PdAs2O6 (P-31m) | r2SCAN | volume 10.6 Å³ per atom
Cu2HgGeTeS3 (Cm) | r2SCAN | volume 21.9 Å³ per atom
Hf2Ti3C4 (C2/m) | r2SCAN | volume 12.4 Å³ per atom
YIn15Te8Se16 (Cm) | HSEsol | volume 34.5 Å³ per atom
Sb8Te9 (R-3m) | r2SCAN+rVV10 | volume 32.5 Å³ per atom [expt.: volume 31.85 Å³/atom (293 K, diffraction)]
HfAu5 (C2/m) | r2SCAN | volume 18.1 Å³ per atom
Zn16GeSi16Sb31 (C2) | HSEsol | volume 26.6 Å³ per atom
Ag16In7SbB8S32 (I-4) | HSE06 | volume 20.5 Å³ per atom
Pb15TaTe24 (P1) | r2SCAN+rVV10 | volume 33.8 Å³ per atom
MnFe5Al4 (C2/m) | r2SCAN | volume 12.9 Å³ per atom
CeNiB4 (I4/mmm) | r2SCAN+rVV10 | volume 10.2 Å³ per atom
T2-MgAl2C2 (P-3m1) | HSE06 | volume 11.3 Å³ per atom [expt.: volume 11.49 Å³/atom (298 K, diffraction)]